Simulation summary

Be2N2Zn (space group P42/nmc) | r2SCANh | calculated electronic band gap 4.12 eV
monoclinic Cu2S3Si | HSE06 | calculated electronic band gap 2.51 eV [measured: band gap = 2.56 eV (powder)]